Simulation summary

crystal & symmetry & system & method & remark & result & observed \\
\hline
RbH8InN4 & P4/n, tetragonal & +0.75% biaxial strain in the (001) plane & GGA-PBEsol & - & conduction-band effective mass 0.41 m_0 & - \\
ordered Na0.5Li0.5InTe & P-3m1, trigonal & - & PET-OMat-S (machine-learned potential) & - & formation energy -0.4 eV atom⁻¹ & - \\
L12 Fe3Pt & Pm-3m & - & GGA-PBEsol & - & atomic volume 12 A^3/atom & volume 12.97 Å³/atom (diffraction) \\
C7Si5 & Cm & - & GGA-PBE & - & density of states N(E) averaged over approximately E_F ± 0.4 eV 0.084 states/eV per atom & - \\
Ti2SSe3 & - & sheet, on the lattice of Sn2SSe3 & GGA-PBE & - & mean nearest-neighbor separation 2.485 Å; vertical distance between the top and bottom atoms 2.883 Å; ⟨d_NN⟩ (Ti site, 6-fold coordination) 2.606 Å & - \\
cubic boron arsenide & - & - & GGA-PBEsol & - & a-axis length 4.774 Å; mass per unit volume 5.232 g/cm^3; mean nearest-neighbor separation 2.067 Å; shortest distance between boron and a neighbouring atom 2.067 Å & a = 4.777 Å, density 5.22 g/cm³ \\
scandium vanadium nitride (Sc3V3N8) & P-6, hexagonal & - & GGA-PBE & - & atomic volume 15 A^3/atom & - \\
HgTiO3 & R-3c & +2% uniaxial strain along [1-100], other dimensions held & GGA-PBE & - & computed electronic band gap 1.4 eV & - \\
ordered Sn0.5Ge0.25Si0.25 & P3m1, trigonal & +2% uniaxial strain along [0001] & PET-OMAD-S (machine-learned potential) & - & atomic volume 28 A^3/atom & - \\
strontium manganese oxide (SrMn3O6) & C2/m, monoclinic & - & PBE+U & - & magnetization M 1.1 μB/atom & - \\
NbN & Fm-3m & at 9 GPa & MS2 & - & atomic volume 11 A^3/atom & NbN (Fm-3m) at ambient pressure: volume 10.57 Å³/atom (diffraction) \\
Ga2AsBi & P-4m2, tetragonal & -0.75% biaxial strain in the (110) plane & GGA-PBE & - & lowest Γ-point phonon frequency excluding acoustic modes (imaginary reported as negative) 46.60 cm^-1 & - \\
MnCoNi6 & P4/mmm & - & DFT-LDA & - & density of states N(E) averaged over approximately E_F ± 0.2 eV 1.215 states/eV per atom; spin polarization ratio near the Fermi energy -57.35 %; largest on-site spin moment 3.017 Bohr magnetons & - \\
cesium barium iodide (CsBaI3) & Pnma, orthorhombic & -2.25% uniaxial strain along [001] & r²SCAN & - & computed electronic band gap 4.2 eV & - \\
cubic perovskite cesium lead fluoride & - & +1.5% biaxial strain in the (001) plane & GGA-PBE & doubtful; without LO-TO splitting & maximum zone-center phonon frequency (no LO-TO splitting) 161 cm^-1 & - \\
Si2N2O (disilicon dinitride oxide) & Cmc21, orthorhombic & - & PET-OMat-S (machine-learned potential) & - & atomic volume 12 A^3/atom & volume 11.82 Å³/atom (diffraction) \\